{"compound": "NbW2CN2", "space_group": "Pm, No. 6", "method": "MS2", "remark": "doubtful: it includes the strain energy of another functional's geometry", "energy of formation [eV/atom]": -0.4}
{"compound": "MoTiSr2O6", "space_group": "I4/m, No. 87", "method": "vdW-DF2", "energy of formation [eV/atom]": -3.2}
{"compound": "PtNi", "space_group": "P-6m2, No. 187", "method": "DFT (PBE)", "energy of formation [eV/atom]": 0.0, "observed": "PtNi (P4/mmm): formation enthalpy -19 kJ/mol, or -0.096 eV/atom (298 K, calorimetry)"}
{"compound": "NiGd3Ge2", "space_group": "Pnma, No. 62", "method": "PBE+U", "energy of formation [eV/atom]": -0.8}
{"compound": "SnZrBa2O6", "space_group": "P4/mmm, No. 123", "method": "DFT (PBEsol)", "energy of formation [eV/atom]": -2.9}
{"compound": "Sn2CuAu", "space_group": "P-3m1, No. 164", "method": "MS2", "remark": "doubtful: it includes the strain energy of another functional's geometry", "energy of formation [eV/atom]": -0.2}
{"compound": "ordered Si0.5Ge0.5", "space_group": "P63/mmc, No. 194", "method": "optB88-vdW", "energy of formation [eV/atom]": 0.4}
{"compound": "CuNiCo2", "space_group": "Cm, No. 8", "method": "BLYP", "remark": "doubtful: it includes the strain energy of another functional's geometry", "energy of formation [eV/atom]": 0.1}
{"compound": "ZrSiC2", "space_group": "P3m1", "system": "P3m1 order with 12% unlike pairs", "method": "DFT (PBE)", "remark": "doubtful: it includes the strain energy of another functional's geometry", "energy of formation [eV/atom]": -0.1}
{"compound": "BiGa2Cr9", "space_group": "Pmmm, No. 47", "method": "DFT (PBE)", "energy of formation [eV/atom]": 0.2}
{"compound": "Sn2CSi5", "space_group": "Cm, No. 8", "method": "MACE-MPA-0 (machine-learned potential)", "energy of formation [eV/atom]": 0.3}
{"compound": "SnMg2Te3", "space_group": "Immm, No. 71", "method": "DFT (PBEsol)", "energy of formation [eV/atom]": -0.6}